First-principles data

TiSi2O6 [C2], -2.4% uniaxial strain along [010]; MACE-MPA-0 (machine-learned potential); atomic volume 15 Å³/atom
CuAu-ordered Ga2PAs [No. 115], -3% biaxial strain in the (001) plane; SevenNet-0 (machine-learned potential); atomic volume 21 Å³/atom
ScYAl4N6 [Cm]; DFT (PBE) (remark: doubtful: it includes the strain energy of another functional's geometry); heat of formation -1.4 eV/atom
ScAlN2 [No. 166]; DFT (PBEsol); theoretical E_gap 0.7 eV
NbW2MoSe8 [No. 187], -1.5% biaxial strain in the (0001) plane; PBE+D3(BJ); atomic volume 20 Å³/atom
CaMg2Bi2 [No. 164], -1% uniaxial strain along [1-100]; r2SCAN meta-GGA; atomic volume 30 Å³/atom [measured: unstrained CaMg2Bi2 (P-3m1): volume 29.57 Å³/atom (173 K, diffraction)]
bcc Fe [Im-3m], +4.5% biaxial strain in the (111) plane; WC; net spin moment 2.2 μB per atom [measured: unstrained Fe (Im-3m): saturation moment per atom 2.22 μB (ground state)]
MgBa2TeO6 [Fm-3m], on the lattice of MgPb2TeO6; DFT (PBE) (remark: doubtful); m_h* (harmonic average over directions) 1.199 mₑ
ScPb2TaO6 [Amm2], +0.5% uniaxial strain along [001]; r²SCAN+rVV10; theoretical E_gap 3.3 eV
CuBiH4 [No. 65], at 8 GPa; r2SCAN meta-GGA; DOS at the Fermi level 0.184 states/eV per atom
EuV6Sn6 [P6/mmm]; PBE+U; net spin moment 0.5 μB per atom
Zr6Co8Ni8Ga7 [No. 225]; DFT (PBE); lattice constant a 11.65 Å
LaFeO3 [No. 74]; DFT-LDA; ρ_calc 7.481 g cm⁻³; nearest-neighbor distance averaged over all atoms 2.007 Å; lattice constant a 5.321 Å; b-axis lattice constant 7.521 Å; lattice constant c 5.386 Å; average nearest-neighbor distance at the 6-coordinate Fe site 1.902 Å [measured: LaFeO3 (orthorhombic perovskite, Pbnm setting, Pnma): density 6.656 g/cm³ (X-ray density)]
karelianite (V2O3); DFT-LDA; net spin moment 0.4 μB per atom
InAl3O6 [No. 146]; GW (G0W0@PBE); theoretical E_gap 5.9 eV
elpasolite K2NaAlF6, -0.75% biaxial strain in the (111) plane; PET-MAD-S 1.6 (machine-learned potential); atomic volume 13 Å³/atom [measured: unstrained K2NaAlF6 (Fm-3m): volume 13.36 Å³/atom (diffraction)]
FePtLiNi [No. 47]; DFT (PBE); ρ_calc 10.45 g cm⁻³; nearest-neighbor distance averaged over all atoms 2.533 Å; lattice constant a 3.403 Å; b-axis lattice constant 3.752 Å; lattice constant c 3.939 Å; average nearest-neighbor distance at the 12-coordinate Li site 2.618 Å
A-La2O3, +1.5% biaxial strain in the (10-10) plane, other dimensions held; WC; theoretical E_gap 3.7 eV [measured: unstrained La2O3 (P-3m1): band gap 5.4 eV (single crystal, optical absorption edge)]
CdInAlO4 [No. 160], -0.75% biaxial strain in the (0001) plane; LAK; conduction-band effective mass 0.27 mₑ
BaAl2ZrO6 [No. 155], at 2 GPa; PET-OMAD-S (machine-learned potential); lowest optical phonon frequency at Γ (imaginary shown as negative) -251.6 cm⁻¹
In4GaBi5 [No. 160]; PET-MAD-S 1.6 (machine-learned potential); C44 15.55 GPa
BVSi2 [No. 160]; DFT (PBE); density of electronic states g(E) within roughly 0.2 eV on either side of the Fermi level 0.449 states/eV per atom; average Fermi velocity 4.627 10⁵ m/s
HfS3 [P21/m], -2% uniaxial strain along [001]; CHGNet 0.3.0+D3(BJ) (machine-learned potential); atomic volume 19 Å³/atom
BaPbTi2O6 [I4mm]; HSE06 hybrid DFT (remark: doubtful: the k-points may have missed a band edge, or a crossing of bands); theoretical E_gap 3.7 eV
LuPd4P2 [No. 136]; DFT (PBEsol); density of electronic states g(E) within roughly 0.4 eV on either side of the Fermi level 0.489 states/eV per atom; shear modulus (VRH average) 29.82 GPa; VRH Young's modulus 84.44 GPa; C11 187.0 GPa; C12 146.0 GPa; C13 166.1 GPa
trigonal Te; PET-MAD-S 1.6 (machine-learned potential) (remark: doubtful: it relaxed to a cell whose proportions differ from the given one's by over 8%); shear modulus (VRH average) 8.04 GPa; VRH Young's modulus 20.95 GPa; C11 22.50 GPa; C12 8.95 GPa; C13 17.64 GPa; C33 45.05 GPa [measured: shear modulus 16.7 GPa (A8), Young's modulus 41 GPa, C11 32.7 GPa (single crystal, 295 K, sound velocity), C12 8.6 GPa (trigonal, adiabatic), C13 24.9 GPa (trigonal, single crystal, constant electric field), C33 71 GPa (single crystal)]
Sn2Si6C7Ge [No. 156], -2% biaxial strain in the (0001) plane; DFT (PBEsol); atomic volume 13 Å³/atom
GaSnTe2 [No. 123]; PET-OMat-S (machine-learned potential); atomic volume 30 Å³/atom
LuNbO4 [No. 115]; r2SCAN meta-GGA; lattice constant a 3.551 Å; lattice constant c 5.337 Å; ρ_calc 8.190 g cm⁻³; nearest-neighbor distance averaged over all atoms 2.071 Å; d_min(O–first shell) 2.005 Å; distance from oxygen to the furthest atom in its first coordination sphere 2.570 Å
B2 NiAl [No. 221], at 3 GPa; BLYP; density of electronic states g(E) within roughly 0.2 eV on either side of the Fermi level 0.420 states/eV per atom; average Fermi velocity 7.070 10⁵ m/s
NaNbO3 [R3c], +1.5% uniaxial strain along [0001], other dimensions held; SevenNet-0 (machine-learned potential); energy difference ΔE with respect to the unstrained lattice 1.454 meV/atom; applied uniaxial stress (σ > 0 for tension) 2.436 GPa
AlB7N8 [Cmm2], -0.5% uniaxial strain along [100]; PBE+D3(BJ); theoretical E_gap 4.0 eV